At the DFT-r2SCAN level, Sn₂Rh₃Ca (space group P6/mmm) shows a plasma frequency ω_p of 4.83 eV, an rms Fermi velocity ⟨v_F²⟩^(1/2) of 6.21 ×10⁵ m/s, a ρ·λ of 14.5 ×10⁻¹⁶ Ω m², a min. plasma freq. of 2.73 eV, a largest principal plasma frequency of 7.42 eV and a ρ_0λ along the best axis of 6.86 ×10⁻¹⁶ Ω m².
At the DFT-r2SCAN level, Ga₄PdCa (space group Cmcm) (remark: metallic, and in good metals electrons carry most of the heat) shows a K/μ of 2.01, a v_l of 4.41 km/s, a speed of sound (transverse waves) of 2.41 km/s, a mean sound velocity v_m of 2.69 km/s, a Debye temperature θ_D of 303 K and a κ_L,min of 0.74 W/m-K.
According to DFT-r2SCAN, Pd3PtGe4 (space group Pm) has a volume per atom of 16.2 Å^3/atom.
According to DFT-HSE06, KNaHfS3 (space group C2/m) has a calculated minimum direct band gap of 3.43 eV, a calculated band gap in the presence of spin-orbit coupling of 3.12 eV and a calculated lowest direct bandgap including spin-orbit interaction of 3.41 eV.
According to r2SCAN+rVV10, GeI2 (space group P63mc) has a Bader partial charge averaged over Ge sites of 0.75 e and a Bader partial charge averaged over I sites of -0.37 e.
At the DFT-r2SCAN level, IrFe₂Hf₃ (space group P4/mmm) shows an imaginary part of the dielectric constant due to interband transitions at 3 eV of 17 and an imaginary part of the dielectric constant due to interband transitions at 5 eV of 11.
At the DFT-r2SCAN level, Zr₃MgP₄ (space group P2/c) shows a L* value of 69, an a* value of -1, a colour coordinate b* of 5 and a C* (CIELAB color) of 6.
According to DFT-HSE06, chromium orthoniobate (space group P2/c) has a calculated minimum direct band gap of 3.70 eV. In the lab, CrNbO4 (alloy, P42/mnm) shows a band gap of 2.39 eV (UV-vis diffuse reflectance).